DFT results

When cadmium germanium phosphide chalcopyrite is calculated with HSE06, the lattice parameter a is 5.752 angstrom and the lattice parameter c is 10.864 angstrom. As measured, it has a = 5.74 Å.

When åkermanite (dicalcium magnesium disilicate) is calculated with optB88-vdW, the lattice parameter a is 7.845 angstrom and the lattice parameter c is 5.002 angstrom. In experiments on it, a = 7.833, c = 5.007 Å (293 K, Guinier-Lenné powder XRD).

We ran r2SCAN+rVV10 on monoclinic Li2WO3(TeO3) [P21/c] and found that its lattice parameter a is 5.366 angstrom, its unit cell dimension b is 12.821 angstrom, its lattice parameter c is 8.461 angstrom and its unit cell parameter beta is 124.90 degrees.

When tetragonal ZnMn2O4 (zinc manganite) [I41/amd] is calculated with LAK, the lattice parameter a is 5.764 angstrom and the lattice parameter c is 9.366 angstrom. Experiment gives ZnMn2O4 (I41/amd) a = 5.75, c = 9.17 Å (hetaerolite).

When EuOs4Sb12 [Im-3] is calculated with r2SCAN+D4, the lattice parameter a is 9.340 angstrom. In experiments on EuOs4Sb12 (Im-3), a = 9.319 Å (filled skutterudite).

We ran PBE on cubic double perovskite strontium aluminum niobate and found that its lattice parameter a is 7.849 angstrom. Experiment gives it a = 7.779 Å (295 K, X-ray powder diffraction).

When β-ruthenium tetraphosphide is calculated with r2SCAN-L, the lattice parameter a is 4.752 angstrom, the unit cell dimension b is 7.191 angstrom, the lattice parameter c is 7.573 angstrom, the α is 111.05 degrees, the unit cell parameter beta is 90.38 degrees and the unit-cell parameter γ is 100.52 degrees. Experimentally, it has a = 4.713 Å (diffraction, on the paper's own axes).

We ran r2SCAN0 on rhombohedral RbBO2 (rubidium metaborate) [R-3c] and found that its lattice parameter a is 13.118 angstrom and its lattice parameter c is 7.707 angstrom. As measured, it has a = 13.157, c = 7.743 Å (293 K, diffraction).

When ferberite (iron tungstate) is calculated with MS2, the lattice parameter a is 4.428 angstrom, the unit cell dimension b is 5.591 angstrom, the lattice parameter c is 4.869 angstrom and the unit cell parameter beta is 88.90 degrees. Experimentally, FeWO4 (P2/c) has a = 4.742, b = 5.722, c = 4.971 Å (synchrotron powder XRD, on the paper's own axes).

We ran B3LYP on hexagonal Y5Si3 [P63/mcm] and found that its lattice parameter a is 8.489 angstrom and its lattice parameter c is 6.474 angstrom. In experiments on Y5Si3 (P63/mcm), a = 8.42 Å.

We ran r2SCAN+D3 on chalcopyrite lithium gallium telluride [I-42d] and found that its lattice parameter a is 6.317 angstrom and its lattice parameter c is 11.759 angstrom. Measurements on it find a = 6.338, c = 11.701 Å (chalcopyrite, 300 K, powder XRD).

When wurtzite AlN [P63mc] is calculated with HSE06, the lattice parameter a is 3.105 angstrom and the lattice parameter c is 4.967 angstrom. As measured, it has a = 3.112 Å (wurtzite, 300 K).

We ran PBE on monoclinic hafnia [P21/c] and found that its lattice parameter a is 5.161 angstrom, its lattice parameter c is 5.352 angstrom and its unit cell parameter beta is 99.65 degrees. When it is measured, a = 5.116, b = 5.172, c = 5.295 Å (on the paper's own axes).

When monoclinic KAsSe2 [Cc] is calculated with rev-vdW-DF2, the lattice parameter a is 7.766 angstrom, the unit cell dimension b is 10.439 angstrom, the lattice parameter c is 12.725 angstrom and the unit cell parameter beta is 108.72 degrees.

When GaV4S8 [F-43m] is calculated with r²SCAN, the lattice parameter a is 9.705 angstrom. Experiment gives it a = 9.665 Å (295 K, synchrotron powder X-ray diffraction).

When orthorhombic CePt [Cmcm] is calculated with r2SCANh, the lattice parameter a is 3.925 angstrom, the unit cell dimension b is 11.224 angstrom and the lattice parameter c is 4.448 angstrom. In experiments on it, a = 3.884, b = 10.845, c = 4.516 Å (diffraction, on the paper's own axes).

When spinel CuRh2S4 [Fd-3m] is calculated with rev-vdW-DF2, the lattice parameter a is 9.819 angstrom. Measurements on it find a = 9.72 Å (spinel).

We ran rVV10 on orthorhombic Rb2AgVS4 [Fddd] and found that its lattice parameter a is 5.855 angstrom, its unit cell dimension b is 13.296 angstrom and its lattice parameter c is 22.877 angstrom. In the lab, it shows a = 5.82, b = 13.359, c = 23.184 Å (diffraction, on the paper's own axes).

When β-NbPt3 is calculated with HSEsol, the lattice parameter a is 4.845 angstrom, the unit cell dimension b is 5.510 angstrom, the lattice parameter c is 9.242 angstrom and the unit cell parameter beta is 100.75 degrees. Experiment gives NbPt3 (P21/m) b = 5.537 Å (on the paper's own axes).

When inverse spinel cobalt ferrite [Imma] is calculated with r²SCAN, the lattice parameter a is 5.903 angstrom, the unit cell dimension b is 5.867 angstrom and the lattice parameter c is 8.365 angstrom.

When orthorhombic Rb2CuCl4 (rubidium tetrachlorocuprate) [Cmce] is calculated with r²SCAN, the lattice parameter a is 15.665 angstrom, the unit cell dimension b is 7.148 angstrom and the lattice parameter c is 7.148 angstrom. Experimentally, Rb2CuCl4 (Cmce) has a = 15.54 Å (295 K, neutron powder diffraction, on the paper's own axes).

We ran rVV10 on monoclinic cesium dihydrogen phosphate [P21/m] and found that its lattice parameter a is 4.948 angstrom, its unit cell dimension b is 6.247 angstrom, its lattice parameter c is 7.800 angstrom and its unit cell parameter beta is 108.11 degrees. When it is measured, a = 7.907, b = 6.388, c = 4.888 Å (monoclinic, paraelectric room-temperature phase, 300 K, powder X-ray diffraction, on the paper's own axes).

When cubic PrRu4P12 [Im-3] is calculated with BLYP, the lattice parameter a is 8.260 angstrom. Experiment gives it a = 8.052 Å (filled skutterudite).

When monoclinic Ba2B6O9(OH)4 [P21] is calculated with SCAN, the lattice parameter a is 6.823 angstrom, the unit cell dimension b is 8.700 angstrom, the lattice parameter c is 8.454 angstrom and the unit cell parameter beta is 100.62 degrees.

When ordoñezite (zinc antimonate) is calculated with r2SCAN+rVV10, the lattice parameter a is 4.666 angstrom and the lattice parameter c is 9.285 angstrom. Experiment gives ZnSb2O6 (P42/mnm) a = 4.66, c = 9.24 Å (tetragonal).

When zircon-type lutetium orthovanadate is calculated with r2SCAN+D4, the lattice parameter a is 6.998 angstrom and the lattice parameter c is 6.206 angstrom. Experiment gives it a = 7.027, c = 6.231 Å (295 K, powder XRD).

When orthorhombic germanium monosulfide is calculated with PBE, the lattice parameter a is 10.783 angstrom, the unit cell dimension b is 3.665 angstrom and the lattice parameter c is 4.460 angstrom. Measurements on it find a = 10.44, b = 3.65, c = 4.3 Å (diffraction, on the paper's own axes).

When B20 PdGa is calculated with optB88-vdW, the lattice parameter a is 4.968 angstrom. Experiment gives it a = 4.896 Å (cubic P2_13, single crystal, single-crystal X-ray diffraction).

We ran PBE0 on double perovskite cesium sodium iron chloride and found that its lattice parameter a is 10.438 angstrom. In experiments on Cs2NaFeCl6 (Fm-3m), a = 10.278 Å (30 K, neutron powder diffraction).

We ran revPBE on orthorhombic SrMgSnSe4 [Fdd2] and found that its lattice parameter a is 22.409 angstrom, its unit cell dimension b is 22.677 angstrom and its lattice parameter c is 13.683 angstrom. As measured, it has a = 21.76, b = 21.858, c = 13.406 Å (293 K, diffraction, on the paper's own axes).

When D022 vanadium trialuminide is calculated with r2SCANh, the lattice parameter a is 3.732 angstrom and the lattice parameter c is 8.228 angstrom. As measured, VAl3 (I4/mmm) has a = 3.78, c = 8.321 Å (diffraction).

When cubic elpasolite Cs2KMnF6 is calculated with AM05, the lattice parameter a is 9.103 angstrom. Measurements on it find a = 9.067 Å (single crystal, single-crystal X-ray diffraction).